Computed values

According to DFT-LDA, TiW3Fe8 (space group P3m1) has a volume of 11.4 Å³ per atom. According to RPBE, Ga2Ta3 (space group P4/mbm) (remark: doubtful: it includes the strain energy of another functional's geometry) has a formation energy of -0.20 eV per atom. According to DFT (PBEsol), the (110) surface of RuIrSi2 (space group P4/mmm) (10.5 Å film) has a density of states within about 0.2 eV of the Fermi level of 0.329 states/eV per atom. At the r2SCAN meta-GGA level, orthorhombic TiMo₅Co₄Si₆ (space group Amm2, No. 38) shows a formation energy of -0.44 eV per atom. According to revPBE, the (112̄0) rhombohedral Zn₂STe surface (space group R3m, No. 160) (d_slab = 8.1 Å) has an electron affinity of 3.38 eV. According to DFT (PBEsol), a nickel-for-iron substitution (NiFe) (15-fold site) in hexagonal diiron phosphide (16.7% Ni doping) has a density of states within about 0.4 eV of the Fermi level of 0.815 states/eV per atom, a spin polarisation near the Fermi level of -42.83 %, a net spin moment of the cell of 6.855 μB and a largest spin moment on one atom of 2.049 μB. At the PET-OMat-S (machine-learned potential) level, the (010) orthorhombic In₂AlAs₂Sb surface (space group Imm2, No. 44) (d_slab = 6.4 Å) shows a surface energy of 0.50 J/m². According to DFT (PBE), rhombohedral MgLu₂ (space group R32, No. 155) has a volume of 27.5 Å³ per atom. At the DFT (PBE) level, the (100) orthorhombic TiNiSi₂ surface (space group Pmn2₁, No. 31) (d_slab = 3.8 Å) shows a mean distance to the nearest neighbour of 2.380 Å, a distance between the film's outermost nuclei of 2.289 Å and a shortest distance between two atoms of 2.292 Å. According to DFT (PBEsol), chalcopyrite silver gallium telluride has a calculated band gap of 0.28 eV. In experiments on it, the band gap is 1.32 eV. According to PW91, the (112̄0) hexagonal Cu₂GaBi surface (space group P6̄m2, No. 187) (d_slab = 8.1 Å) has a work function of 4.48 eV. According to DFT (PBE), the neutral nitrogen vacancy (VN) (site 2 of 3) in orthorhombic Sc₄InN₅ (space group Immm, No. 71) (30 atoms/cell) has a mean outward shift of the defect site's first shell of neighbours of 0.057 Å and a largest shift of a host atom of 0.143 Å. According to SCAN, the (110) surface of AlN (space group Fm-3m) (8.6 Å film) (remark: doubtful: it includes the strain energy of another functional's geometry) has a surface energy of 3.51 J/m². At the HSE06@PBE level, the (100) orthorhombic MgZnF₄ surface (space group Cmmm, No. 65) (d_slab = 9.7 Å) shows an ionization energy of 10.64 eV. At the DFT (PBE) level, the (110) B2 MgY surface (d_slab = 8.1 Å) shows a mean distance to the nearest neighbour of 3.241 Å, a distance between the film's outermost nuclei of 5.370 Å and a shortest distance between two atoms of 3.193 Å. At the HSE06@PBE level, a two-dimensional (2D) nanosheet of rhombohedral SnHfO₃ (space group R3̄, No. 148) (2 layers thick) shows an electron affinity of 2.15 eV.